Simulation summary

Ge3Si (P21/m)
functional: DFT (r2SCAN)
lattice parameter a: 6.855 Å
b lattice parameter: 3.958 Å
lattice parameter c: 12.98 Å

Hf2ZrSn2Se10 (P-3m1), neutral Se-on-Sn antisite, 45-atom cell, from the pure elements
functional: rVV10
E_f: 1.37 eV

γ′-TaCo3, Ag_Co center, substitution level 1/24
functional: hybrid DFT (HSE06)
D(E) averaged from about 0.4 eV below to about 0.4 eV above E_F: 0.396 states/eV per atom

Cd7STe6 (R3m), Al_Cd center (site 5 of 7), substitution level 1/21
functional: PET-OMat-S+D3(BJ) (machine-learned potential)
substitutional energy: -0.03 eV

W-Ni compound WNi2 (Immm), (110) slab, 6.4 Å slab
functional: HISS
theoretical E_g: 0.00 eV

RhPoAt (C2/m), two-dimensional structure, 2L
functional: rVV10
energy of cleavage: 0.49 J/m2

barium silver bismuth sulfide BaAgBiS3 (P21/m)
functional: HLE17
effective mass of electrons: 0.48 mₑ

Mn2PtAg (F222)
functional: DFT (r2SCAN)
compression modulus: 126 GPa

gallium aluminum phosphide GaAl2P3 (Pm), S_P center (site 4 of 6), substitution level 1/12
functional: r2SCAN+D3(BJ)
substitutional energy: 0.43 eV

gold antimonide Au3Sb2 (P-3m1), (10-11) slab, 9.5 Å slab
functional: hybrid DFT (HSE06)
remark: doubtful: it includes the strain energy of another functional's geometry
γ_surf: 0.29 J/m2

Co3Ni (R-3m), (11-20) surface, 3.7 Å film
functional: vdW-DF-C09
theoretical E_g: 0.00 eV

V-Mo compound V8Mo3 (C2/m), (001) slab, 11.3 Å slab
functional: PET-MAD-S 1.6 (machine-learned potential)
γ_surf: 3.24 J/m2

In3Al2As3Sb2 (Imm2)
functional: mBEEF
effective mass of electrons: 0.05 mₑ

Al-Cu compound Al2Cu (P21/m)
functional: DFT-PBEsol
mean atomic volume: 14.2 Å³/atom
measured: Al2Cu (I4/mcm): volume 14.96 Å³/atom (diffraction)

sodium uranium oxide Na4UO5 (I4/m)
functional: MACE-MPA-0 (machine-learned potential)
mean atomic volume: 13.9 Å³/atom

Nb2CN (P3m1), neutral H interstitial, 32-atom cell, from the pure elements
functional: PET-OMat-S (machine-learned potential)
E_f: 1.31 eV

BaLa2RuO6 (R-3), neutral Ba-on-La antisite, 40-atom cell, from the pure elements
functional: r2SCAN+rVV10
remark: doubtful: it includes the strain energy of another functional's geometry
E_f: 1.78 eV

lithium tin sulfide LiSnS2 (R-3m), neutral V_Li center, 28-site supercell
functional: DFT (r2SCAN)
average outward relaxation of the first-neighbor shell around the defect: 0.081 Å
largest host-atom relaxation distance: 0.102 Å

zircon (ZrSiO4)
functional: DFT (LDA)
theoretical largest eigenvalue gap in the neighborhood of the Fermi level: 4.461 eV
theoretical electronic gap between occupied and empty levels: 4.461 eV
measured: band gap 7.1 eV (estimate from synchrotron-excited luminescence spectra)

barium scandium bismuth oxide Ba2ScBiO6 (R-3), neutral Li_i center, 30-atom supercell, referenced to the pure elements
functional: optPBE-vdW
remark: doubtful: it includes the strain energy of another functional's geometry
E_f: 0.22 eV

scandium rhodium silicide ScRhSi3 (Cmmm)
functional: PET-OMAD-S (machine-learned potential)
G_Hill: 56.19 GPa
Hill Young's modulus E_H: 146.8 GPa
Poisson's ratio (Voigt–Reuss–Hill average): 0.306
polycrystalline longitudinal sound velocity: 6.494 km/s
transverse elastic wave velocity in the polycrystal: 3.433 km/s
Debye temperature (elastic): 451.8 K

Sc-Pd-Ag compound Sc3PdAg2 (P4/mmm), (110) slab, 9.4 Å slab
functional: vdW-DF-C09
remark: doubtful: it includes the strain energy of another functional's geometry
γ_surf: 1.56 J/m2

Co-Ni-Cu compound CoNi2Cu (I4/mmm), (100) slab, 5.2 Å slab
functional: DFT (r2SCAN)
D(E) averaged from about 0.2 eV below to about 0.2 eV above E_F: 0.898 states/eV per atom
near-E_F spin polarization: -68.73 %
maximum local spin moment: 2.094 Bohr magnetons

Sr2CaMoN4 (Pmn21), neutral Sr vacancy, 32-atom cell, from the pure elements
functional: SevenNet-l3i5 (machine-learned potential)
E_f: 3.12 eV

francium scandium indium chloride Fr2ScInCl6 (Fm-3m), (110) slab, 7.7 Å slab
functional: hybrid DFT (HSE06)
electron affinity: 2.22 eV

Ga3AlBAs5 (Imm2)
functional: sX-LDA
theoretical minimum vertical band gap: 0.966 eV

Ta3Sn (P4/mmm), Bi substituting for Sn, 1 in 8
functional: DFT-PBEsol
D(E) averaged from about 0.4 eV below to about 0.4 eV above E_F: 0.707 states/eV per atom

copper indium sulfide CuInS2 (Pna21), (010) slab, 11.6 Å slab
functional: r2SCAN+D3(BJ)
electron affinity: 4.31 eV
measured: CuInS2 (chalcopyrite, I-42d): electron affinity 4.04 eV

mercury zinc cadmium sulfide HgZn2CdS4 (Pm)
functional: WC
highest phonon frequency at q = 0 for the cell used in the calculation: 347.5 cm^-1
mixing enthalpy with respect to Amm2 HgZn3S4 and Amm2 HgCd3S4: 16.11 meV/atom

Au2Zn2In (P4/mbm), (100) surface, 11.7 Å film
functional: PBEsol+SOC
D(E) averaged from about 0.2 eV below to about 0.2 eV above E_F: 0.332 states/eV per atom

Zr-Ti-In compound ZrTi2In5 (I4/mmm), (100) slab, 10.6 Å slab
functional: DFT (LDA)
work function φ: 4.31 eV

PtPd (P-6m2), (11-20) surface, 6.8 Å film
functional: HSE12
remark: doubtful
D(E) averaged from about 0.2 eV below to about 0.2 eV above E_F: 0.751 states/eV per atom